DFT results

Ba3SeO6 [R-3], start: r²SCAN by G0W0 from r2SCAN -> minimum direct band gap Eg (G0W0 on r2SCAN) 5.27 eV, r2SCAN-based G0W0 direct–fundamental gap difference 0.00 eV
α-aluminum arsenate, start: r²SCAN by G0W0 from r2SCAN -> minimum direct band gap Eg (G0W0 on r2SCAN) 8.08 eV, r2SCAN-based G0W0 direct–fundamental gap difference 0.07 eV
chalcopyrite magnesium germanium arsenide, start: r²SCAN by G0W0 from r2SCAN -> minimum direct band gap Eg (G0W0 on r2SCAN) 1.70 eV, r2SCAN-based G0W0 direct–fundamental gap difference 0.00 eV
moganite (SiO2) [C2/c], start: r²SCAN by G0W0 from r2SCAN -> minimum direct band gap Eg (G0W0 on r2SCAN) 9.93 eV, r2SCAN-based G0W0 direct–fundamental gap difference 0.19 eV; vs lab value: SiO2 (P42/mnm): optical gap = 8.75 eV (single crystal, 290 K, optical absorption threshold)
Y2Ba2O5 [C2/m, no. 12], start: r²SCAN by G0W0 from r2SCAN -> minimum direct band gap Eg (G0W0 on r2SCAN) 5.01 eV, r2SCAN-based G0W0 direct–fundamental gap difference 0.17 eV
zinc silicate-IV, start: r²SCAN by G0W0 from r2SCAN -> minimum direct band gap Eg (G0W0 on r2SCAN) 5.66 eV, r2SCAN-based G0W0 direct–fundamental gap difference 0.00 eV; vs lab value: Zn2SiO4 (willemite, R-3): band gap = 5.4 eV
spinel MgRh2O4 [Fd-3m], start: r²SCAN by G0W0 from r2SCAN -> minimum direct band gap Eg (G0W0 on r2SCAN) 2.90 eV, r2SCAN-based G0W0 direct–fundamental gap difference 0.00 eV
Hg2MgTe3 [Cc, no. 9], start: r²SCAN by G0W0 from r2SCAN -> minimum direct band gap Eg (G0W0 on r2SCAN) 1.21 eV, r2SCAN-based G0W0 direct–fundamental gap difference 0.00 eV
Ti3Ba4O10 [Fmm2, no. 42], start: r²SCAN by G0W0 from r2SCAN -> minimum direct band gap Eg (G0W0 on r2SCAN) 4.49 eV, r2SCAN-based G0W0 direct–fundamental gap difference 0.33 eV
Nb2Sn2O7 [C2/m, no. 12], start: r²SCAN by G0W0 from r2SCAN -> minimum direct band gap Eg (G0W0 on r2SCAN) 3.36 eV, r2SCAN-based G0W0 direct–fundamental gap difference 0.22 eV
CuBaSiTe3 [Pc, no. 7], start: r²SCAN by G0W0 from r2SCAN -> minimum direct band gap Eg (G0W0 on r2SCAN) 2.39 eV, r2SCAN-based G0W0 direct–fundamental gap difference 0.09 eV
GeAs2Se4 [R-3m, no. 166], start: r²SCAN by G0W0 from r2SCAN -> minimum direct band gap Eg (G0W0 on r2SCAN) 0.75 eV, r2SCAN-based G0W0 direct–fundamental gap difference 0.00 eV
Li2ZnSnS4 [Pc], start: r²SCAN by G0W0 from r2SCAN -> minimum direct band gap Eg (G0W0 on r2SCAN) 3.99 eV, r2SCAN-based G0W0 direct–fundamental gap difference 0.00 eV; vs lab value: band gap = 2.87 eV (powder, diffuse reflectance)
Pr2PbSe4 [I-42d, no. 122], start: r²SCAN by G0W0 from r2SCAN (remark: 4f levels left out) -> minimum direct band gap Eg (G0W0 on r2SCAN) 2.74 eV, r2SCAN-based G0W0 direct–fundamental gap difference 0.11 eV
BeCdSn2P4 [I-4], start: r²SCAN by G0W0 from r2SCAN -> minimum direct band gap Eg (G0W0 on r2SCAN) 1.69 eV, r2SCAN-based G0W0 direct–fundamental gap difference 0.00 eV
Nb5SrK2SbCl18 [P1, no. 1], start: r²SCAN by G0W0 from r2SCAN -> minimum direct band gap Eg (G0W0 on r2SCAN) 2.25 eV, r2SCAN-based G0W0 direct–fundamental gap difference 0.02 eV